Crystal	Space group	Case	Theory	Remark	Result	experiment
MgZn3O4	Amm2	-	M08-SO	-	calculated band gap 5.61 eV	Mg0.25Zn0.75O (alloy, wurtzite, P63mc): band gap = 3.8 eV (film, 300 K, optical absorption)
AgIrS2	R-3m, #166	-	HSE06	doubtful	mean electron mass 0.25 electron masses	-
NaClF2	R-3m, #166	-	r2SCAN	-	energy of formation -1.73 eV per atom	-
NbPdGe	I4mm, #107	-	HSE06	-	calculated band gap 0.00 eV	-
MgRuSn2O6	C2/m	-	PBEsol+DMFT	-	calculated band gap 0.00 eV	-
Hf2Nb2CN3	Pmmm, #47	-	PET-OMAD-S (machine-learned potential)	-	lowest optical phonon at the zone centre (negative if imaginary) 98.92 cm⁻¹	-
AuCuF6	R-3, #148	-	PBEsol	doubtful: two programs disagree under PBEsol	bulk modulus 26 GPa	-
SnGeBi2S5	R3m	-	r2SCAN	doubtful: the gap is so narrow that the bands may be crossed or inverted	calculated band gap 0.04 eV	-
CsCl-type PdAl	-	+3.38% shear strain between [110] and [001]	PBEsol	without LO-TO splitting	top optical phonon 261 cm⁻¹	-
CuCdGaS3	Cm, #8	-	LDA	-	lowest optical phonon at the zone centre (negative if imaginary) 56.56 cm⁻¹	-
Sr4MgS5	I4/mmm, #139	-	PBEsol	-	bulk modulus 55 GPa	-
PbO2	C2/m, #12	at 6 GPa	r2SCAN	without LO-TO splitting	top optical phonon 660 cm⁻¹	PbO2 (P42/mnm) at ambient pressure: highest zone-centre phonon = 653 cm⁻¹ (Raman)
TiCo4Cu3	I4/mmm	-	SOGGA	-	density of states within about 0.2 eV of the Fermi level 1.162 states/eV per atom; spin polarisation near the Fermi level -60.65 %; largest spin moment on one atom 1.236 μB	-
Ti2MoSi6	C222	-	mBEEF	-	density of states within about 0.2 eV of the Fermi level 0.272 states/eV per atom	-
BaGeAs2O8	C2/m	-	rMS-RPBEl	-	calculated smallest direct gap 3.239 eV	-
BaSbO3	R-3, #148	-2.25% biaxial strain in the (11-20) plane	BEEF-vdW	-	energy relative to the unstrained cell 10.36 meV/atom; mean in-plane stress, positive in tension -4.795 GPa	-
GdSnO	P4/nmm, #129	-	MS-PBEl	-	net moment 2.33 μB per atom	-
K3Na3SbAs2H3	R3, #146	-	r2SCAN	-	mean electronic relative permittivity 4.777; long-wavelength refractive index (mean over directions) 2.186	-
KCuTe	P63/mmc, #194	-	LDA	-	calculated band gap 0.42 eV	-
Li2O	Fm-3m	+0.8% biaxial strain in the (110) plane	r2SCAN-L	doubtful: the result may have an error that comes from the set-up or the analysis	mean in-plane stress, positive in tension 2.181 GPa	-
Ba2HFBr2	P-4m2, #115	-	vdW-DF2	-	elastic Debye temperature 210.9 K	-
Cs2K2Cd4AsP3	Cm	-	PET-MAD-S 1.6 (machine-learned potential)	-	shear modulus (Hill average) 21.24 GPa; Young's modulus (Hill average) 52.11 GPa; highest zone-centre vibration of the computed cell 291.8 cm⁻¹; energy of mixing from CsKCd2P2 and CsKCd2As2 in the P-3m1 structure 2.405 meV/atom; Poisson's ratio (Hill average) 0.227; longitudinal speed of sound in a polycrystal 3.725 km/s	-
K2NaBi	P63/mmc	-	r2SCAN	-	energy of formation -0.53 eV per atom	-
Ti4IrAg	P4/mmm, #123	-	HSE06	-	density of states within about 0.2 eV of the Fermi level 0.341 states/eV per atom; shear modulus (Hill average) 84.03 GPa; Young's modulus (Hill average) 212.3 GPa; elastic constant C11 304.1 GPa; elastic constant C12 69.90 GPa; elastic constant C13 111.1 GPa	-
NiPtAg2O4	P2/m	-	PBEsol	-	volume 12.6 Å³ per atom	-
Sc2GeSe	R-3m, #166	-	r2SCAN+D3(BJ)+SOC	-	calculated band gap 0.00 eV	-
Y3PdZn2	P-3m1, #164	-	PBEsol	without LO-TO splitting	top optical phonon 174 cm⁻¹	-
ordered ZrTiAs0.5Sb0.5	I4mm, #107	-	PBEsol	-	volume 18.6 Å³ per atom	-
Ga5Al3TeSe7	P3m1	-2.25% biaxial strain in the (0001) plane	r2SCAN+D3(BJ)	without LO-TO splitting	top optical phonon 469 cm⁻¹	-
ordered CdSe0.5Te0.5	P3m1, #156	-	r2SCAN	-	energy of formation -0.65 eV per atom	-
ordered Si0.25Ge0.75O2	P2, #3	-	r2SCAN	-	mean electronic relative permittivity 3.887; long-wavelength refractive index (mean over directions) 1.972	-
BAl3P3Sb	P3m1, #156	-	PBEsol	-	density of states within about 0.2 eV of the Fermi level 0.163 states/eV per atom; shear modulus (Hill average) 29.43 GPa; Young's modulus (Hill average) 78.54 GPa; elastic constant C11 103.1 GPa; elastic constant C12 64.87 GPa; elastic constant C13 48.92 GPa	-